Computed values

Crystal  Space group  System  Theory  Result  experiment
ordered Mg0.75Hg0.25S  P-43m, cubic  under 4 GPa pressure  evGW@r2SCAN  calculated E_g (direct) 4.061 eV  -
Ti6SeO5  P-62m, hexagonal  -  r²SCAN  lattice parameter a 5.082 angstrom; c-axis lattice parameter 5.836 angstrom; ρ 5.675 g/cm3; nearest-neighbor distance averaged over all atoms 2.197 angstrom; minimum first-shell coordination distance d_min of O 2.155 angstrom; maximum first-shell bond length around oxygen 2.294 angstrom  -
BaCF  C2/m, monoclinic  -  PET-MAD-S 1.6 (machine-learned potential)  isotropic shear modulus μ (Hill approximation) 19.91 GPa; VRH Young's modulus 52.45 GPa; Poisson's ratio ν_H in the Hill approximation 0.317; longitudinal sound speed in the polycrystalline material 4.145 km/s; polycrystalline shear wave velocity 2.144 km/s; θ_D from the mean sound velocity 256.9 K  -
ScZn2Sb  I4/mmm, tetragonal  keeping the ScAu2Sb lattice  PBEsol  near-Fermi-level density of states (DOS, window half-width ≈ 0.2 eV) 0.688 states/eV per atom; average Fermi velocity 5.426 10⁵ m/s; intraband plasma frequency ω_p (isotropic average) 6.067 eV; in-plane Drude plasma frequency 5.756 eV; Drude plasma frequency for light polarized along c 6.644 eV; direction-averaged ρλ 9.066 10⁻¹⁶ Ω m²  -
SnZn3Se3Te  P3m1, trigonal  -  r2SCAN+rVV10  mean atomic volume 26 Å^3/atom  -
CsLiHgSe2  I-4m2, tetragonal  -  PET-OMat-S+D3(BJ) (machine-learned potential)  mean atomic volume 28 Å^3/atom  -
Ti2NbAl5  Pmmm, orthorhombic  -  r²SCAN  lattice parameter a 3.881 angstrom; cell length b 4.032 angstrom; c-axis lattice parameter 8.146 angstrom; ρ 4.215 g/cm3; nearest-neighbor distance averaged over all atoms 2.757 angstrom  -
Mn4Pd3Fe  P4/mmm, tetragonal  -  PBEsol  lowest optical-branch frequency at the BZ center (negative for an imaginary mode) 78.36 cm-1  -
ScNb4Cu  P4/mmm, tetragonal  -  HSE03  calculated band gap E_g 0.0 eV  -
Li3NbSe3Te  R3m  -  PET-OMAD-S (machine-learned potential)  lowest optical-branch frequency at the BZ center (negative for an imaginary mode) 37.27 cm-1  -
WMo3Se8  P-6m2  +1.5% uniaxial strain along [11-20], other dimensions held  HSE06+D3(BJ)  calculated band gap E_g 1.1 eV  -
Cu2PtIn  I4/mmm, tetragonal  keeping the Rh2PtIn lattice  HSE06  near-Fermi-level density of states (DOS, window half-width ≈ 0.2 eV) 0.274 states/eV per atom; average Fermi velocity 12.73 10⁵ m/s  -
Ni3SnN  Pm-3m, cubic  -  r²SCAN  lattice parameter a 3.867 angstrom; ρ 8.866 g/cm3; nearest-neighbor distance averaged over all atoms 2.094 angstrom; minimum first-shell coordination distance d_min of N 1.934 angstrom; maximum first-shell bond length around nitrogen 1.934 angstrom  -
Zr3Nb2MoN6  P3m1, trigonal  -  PBEsol  ΔH_f -1.4 eV/atom  -
VCrB4  Pmmm, orthorhombic  -  PBEsol  near-Fermi-level density of states (DOS, window half-width ≈ 0.4 eV) 0.507 states/eV per atom; spin polarization ratio near the Fermi energy 21.26 %; maximum zone-centre vibrational frequency of the computational cell 961.3 cm-1; max. atomic spin moment m_s 0.832 μ_B; mixing energy relative to VB2 and CrB2 in the P6/mmm structure -3.047 meV atom⁻¹  -
zinc blende CdO  -  -  r2SCAN+D3(BJ)  mean atomic volume 16 Å^3/atom  CdO (Fm-3m): volume = 12.94 Å³/atom (diffraction)